[the study of doping limits (r2SCAN+rVV10, against HSE06's band edges)] CsLaSe2 (R-3m): p-type Fermi-level pinning energy above the valence-band maximum = 0.13 eV, n-type doping limit below the conduction band minimum = -0.59 eV
[r²SCAN] double perovskite Ba2GdNbO6 (No. 87): volume per atom = 15 Å³ per atom [experiment: volume 15.33 Å³/atom (diffraction)]
[r²SCAN] Rb2NaNO4 (P21/m): computed energy gap = 4.7 eV
[HSE] monoclinic NaLuO2 (No. 15): computed minimum direct energy gap = 5.63 eV
[r2SCAN+rVV10] monoclinic TlSbO2 (No. 13): mass per unit volume = 7.59 g/cm^3, energy relative to the most stable decomposition products = -13 meV per atom, cohesive energy (E_coh) = 3.93 eV per atom
[r2SCAN+rVV10] KLi3O2 (P31m): magnetic moment = 0.0 μ_B/atom
[r2SCAN+rVV10] hexagonal RbBeAs (No. 194): computed minimum direct energy gap = 1.13 eV
[r2SCAN] CuGaO2, doped with 10^17.7 cm⁻³ Mg, grown at 625 °C with anion share 0.5 and copper share 1: common logarithm of the number of holes per cubic centimeter = 18.87, acceptor transition level relative to the VBM = 0.452 eV, supersaturation expressed as a chemical potential difference = -1.04 eV
[r²SCAN] Pr2Co2Si2I (C2/c): volume per atom = 23 Å³ per atom
[r2SCAN+rVV10] monoclinic AgGaTeS (No. 9): volume per atom = 25 Å³ per atom
[GGA-PBEsol] Ga2In2As3P structure under an imposed strain of +1.4%: formation energy relative to the binaries = 36.4 meV per atom
[learned potential, on a structure that it relaxed and DFT didn't] trigonal ZrCu2P2 (01-11) surface (No. 164): H adsorption energy from a machine-learned potential (structure relaxed with the same potential) = 0.71 eV, CH3 adsorption energy from relaxation with a machine-learned potential = 1.24 eV, ΔE_ads(H) − ΔE_ads(CH3) (MLIP energies, MLIP-relaxed geometry) = -0.52 eV
[r²SCAN] hexagonal CaTh2Cu3Si3 (No. 187): computed energy gap = 0.0 eV
[r²SCAN] hexagonal Ti3AlC2 (No. 194): volume per atom = 13 Å³ per atom
[r²SCAN] rhombohedral RbNb(BO3)2 (No. 166): volume per atom = 13 Å³ per atom [experiment: RbNb(BO3)2 (Pc): volume 13.71 Å³/atom (diffraction)]
[r²SCAN] tetragonal LiGaSi2N4 (No. 121): magnetic moment = 0.0 μ_B/atom
[GGA-PBE] hexagonal RbPt (11-20) surface (No. 194) (remark: perhaps lowered by a distortion): specific surface energy = 0.3 J/m2
[GGA-PBEsol] cation-initiated GaInAsSb on GaInAs2 under −1% strain: absolute value of the barrier strain = 4.59 %
[HSE] monoclinic AgCuZnCl4 (No. 7): computed energy gap = 3.1 eV
[r²SCAN] monoclinic Sr6Mg7H26 (No. 12): mass per unit volume = 2.60 g/cm^3, energy relative to the most stable decomposition products = 3 meV per atom, cohesive energy (E_coh) = 2.61 eV per atom
[G0W0 from r2SCAN] cubic ZnIr2Se4 (No. 227), start: r²SCAN: lowest direct QP gap from one-shot GW starting from r2SCAN = 1.40 eV, offset of the smallest direct gap above the band gap in G0W0 starting from r2SCAN = 0.04 eV
[HSE] orthorhombic Li2BaI4 (No. 66): computed minimum direct energy gap = 4.74 eV
[r²SCAN] orthorhombic K2SnO3 (011) surface (No. 62): ionization energy = 3.7 eV
[r²SCAN] Si(001) + 1 O + 1 Si + 1 H (structure 154264): E − E_initial = -0.68 eV